Simulation summary

[HSE06@PBE] orthorhombic diantimony triselenide (Pnma): computed smallest direct gap = 1.392 eV [measured: smallest direct gap 1.17 eV (orthorhombic, 298 K)]
[HSE06@PBE] NbTaLi₂O₆ (R3), +4.5% [11̄00] uniaxial strain: computed smallest direct gap = 5.307 eV
[rSCAN] Pt₃TeS₂Se₃, free-standing 2D crystal: computed smallest direct gap = 1.720 eV
[PBE0] AlIn₂Sc₃N₆ (C2/m): computed smallest direct gap = 3.836 eV
[HSE06@PBE] Nb₂LiKO₆ (R3), biaxially strained by -2% in the (0001) plane: computed smallest direct gap = 6.027 eV
[HSE06@PBE] LaYAl2O6 (R32), +1% biaxial strain in the (0001) plane, other dimensions held: computed smallest direct gap = 6.758 eV
[HSE06@PBE] CdI2-type stannic selenide, +0.5% [112̄0] uniaxial strain: computed smallest direct gap = 1.407 eV [measured: unstrained SnSe2 (CdI2 type (C6), P-3m1): smallest direct gap 1.62 eV (direct transition, optical absorption)]
[GGA-PBEsol] In3GaSe3S, sheet, -0.75% biaxial strain in its plane: computed smallest direct gap = 1.794 eV
[GW (G0W0 from PBE)] cubic perovskite caesium cadmium fluoride: computed smallest direct gap = 7.338 eV
[GGA-PBE] HfCe₂O₆ (I4/mmm): computed smallest direct gap = 2.130 eV
[PBE0] Cd₂SSe (Cm), biaxially strained by +1% in the (100) plane: computed smallest direct gap = 2.300 eV
[GFN1-xTB (tight binding)] W₃S₅Se (Cm), biaxially strained by +3% in the (001) plane: computed smallest direct gap = 1.154 eV
[HSE03] MoSe2, sheet, -1.2% uniaxial strain in its plane, at right angles to a shortest lattice vector: computed smallest direct gap = 1.956 eV
[revPBE] MgHgC₂O₆ (R3̄): computed smallest direct gap = 3.147 eV
[rev-vdW-DF2] SiGeO₄ (P4̄m2): computed smallest direct gap = 3.180 eV
[HSE06@PBE] α-quartz silicon(IV) oxide (P3₂21), P = 10 GPa: computed smallest direct gap = 8.308 eV [measured: SiO2 (P42/mnm) at ambient pressure: optical gap 8.75 eV (single crystal, 290 K, optical absorption threshold)]
[GW (G0W0 from PBE)] SnTiS₄ (P3m1), P = 2 GPa: computed smallest direct gap = 1.479 eV
[GGA-PBEsol] Zn₃CdO₄ (I4̄2m), lattice fixed to that of MgZn₃O₄: computed smallest direct gap = 0.229 eV [measured: Zn3CdO4 (alloy, P63mc): band gap 2.46 eV (film, near-band-edge luminescence)]
[SCAN] ZrS₂ (zirconium disulphide), free-standing 2D crystal, uniaxial strain of -0.75% parallel to the shortest primitive vector: computed smallest direct gap = 2.018 eV
[GW (G0W0 from PBE)] GaInN₂ (P4̄m2), biaxially strained by +1% in the (001) plane: computed smallest direct gap = 0.891 eV [measured: In0.5Ga0.5N (alloy, wurtzite, P63mc): band gap 1.75 eV (film, 295 K, optical absorption)]
[PBEsol0] SnSi₇ (Amm2), biaxially strained by -1% in the (001) plane: computed smallest direct gap = 1.603 eV
[GGA-PBE] AlGaN₂ (P6̄m2): computed smallest direct gap = 1.933 eV
[HSE] titanium(IV) oxide (anatase), P = 8 GPa: computed smallest direct gap = 3.983 eV [measured: TiO2 (anatase, I41/amd) at ambient pressure: smallest direct gap 3.5 eV]
[r²SCAN] InScC₃N₆ (R3c): computed smallest direct gap = 3.215 eV